Computed values

Compound, Symmetry, measured, Method, Result
monoclinic La4Pd5Pt2, P2/m, -, r2SCAN, "electrons per atom (filled shells, La 5d) 2.0; band centre from the Fermi level (filled shells, La 5d) -2.79 eV; electrons per atom (filled shells, La 4f) 0.2; band centre from the Fermi level (filled shells, La 4f) -2.48 eV; electrons per atom (filled shells, Pd 4d) 9.3; band centre from the Fermi level (filled shells, Pd 4d) -3.00 eV"
monoclinic Sc8Co2Bi, C2/m, -, r2SCAN, states at the Fermi level per eV per atom of its element (Sc 3d) 0.77; states at the Fermi level per eV per atom of its element (Co 3d) 0.38; states at the Fermi level per eV per atom of its element (Bi 6s) 0.022; states at the Fermi level per eV per atom of its element (Bi 6p) 0.076
rhombohedral Ag3AsO4, R3c, -, r2SCAN, "electrons per atom (filled shells, Ag 4d) 9.9; band centre from the valence band top (filled shells, Ag 4d) -2.21 eV; electrons per atom (filled shells, As 4s) 0.5; band centre from the valence band top (filled shells, As 4s) -9.59 eV; electrons per atom (filled shells, As 4p) 1.2; band centre from the valence band top (filled shells, As 4p) -6.03 eV"
orthorhombic Fr2ZnPb, Cmcm, -, r2SCAN, mean Bader basin volume (Fr) 50.2 Å³; mean Bader basin volume (Zn) 33.1 Å³; mean Bader basin volume (Pb) 56.0 Å³
tetragonal Sc5CuAu4, P4/mmm, -, r2SCAN, states at Fermi level with spin-orbit coupling 0.62 per eV per atom
orthorhombic Pd6Cu5Au, Cmmm, -, r2SCAN, mean interband ε2 from 800 to 2500 nm 26
monoclinic BaPt2As2, P2_1/m, -, r2SCAN, plasma frequency 3.95 eV; rms Fermi velocity 4.84 ×10⁵ m/s; resistivity times mean free path 17.0 ×10⁻¹⁶ Ω m²; lowest plasma frequency 2.25 eV; highest plasma frequency 4.69 eV; resistivity times mean free path along best axis 12.2 ×10⁻¹⁶ Ω m²
Li4MnU3Se8, R-3m, -, r2SCAN, "electrons per atom (filled shells, Mn 3d) 5.3; band centre from the Fermi level (filled shells, Mn 3d) -3.95 eV; electrons per atom (filled shells, U 6d) 2.2; electrons per atom (filled shells, U 5f) 3.0; band centre from the Fermi level (filled shells, U 5f) -0.83 eV; electrons per atom (filled shells, Se 4p) 4.7"
HgIn2HfBr6, P1, -, r2SCAN+rVV10, mean Bader basin volume (Hg) 33.0 Å³; mean Bader basin volume (In) 28.8 Å³; mean Bader basin volume (Hf) 12.5 Å³; mean Bader basin volume (Br) 34.6 Å³
C16H12CdN10S2, P-1, -, r2SCAN+rVV10, nearest neighbours (C–H) 1.08 Å; nearest neighbours (C–N) 1.17 Å; nearest neighbours (C–S) 1.63 Å; nearest neighbours (Cd–N) 2.26 Å
monoclinic Cs2Ac2PuO6, C2/m, -, r2SCAN, electron mass (along a) 4.7 m_e; electron mass (along b) 4.9 m_e; electron mass (normal to the ab plane) 20 m_e
SbAs, P213, -, r2SCAN+rVV10 shifted to the HSE06 gap, direct absorption at 589 nm 79 per μm; efficiency of an ideal solar cell 0.5 μm thick by direct absorption 18.3 %
orthorhombic Rb2FeCrSe4, Fddd, -, r2SCAN+rVV10, field gradient Vzz (Cr) 3.24 ×10²¹ V/m²; field gradient's asymmetry (Cr) 0.26; quadrupole coupling size (Cr) 11.8 MHz; highest NQR line (Cr) 5.94 MHz; field gradient Vzz (Se) -6.36 ×10²¹ V/m²; field gradient's asymmetry (Se) 0.77
Fe2P-type CoNiP, -, -, r2SCAN, states at the Fermi level per eV per atom of its element (Co 3d) 0.40; states at the Fermi level per eV per atom of its element (Ni 3d) 0.26; states at the Fermi level per eV per atom of its element (P 3p) 0.11
orthorhombic YIr, Pnma, YIr (Pm-3m): volume 19.65 Å³/atom (diffraction), r2SCAN, volume 21.9 Å³ per atom
GeNTe, Cm, -, r2SCAN+rVV10 shifted to the HSE06 gap, refractive index at long wavelengths 2.72; electronic permittivity 7.42; refractive index at 589 nm 3.15; birefringence at long wavelengths 0.471; birefringence at 589 nm 0.679; onset of direct absorption at 1 per μm 2.38 eV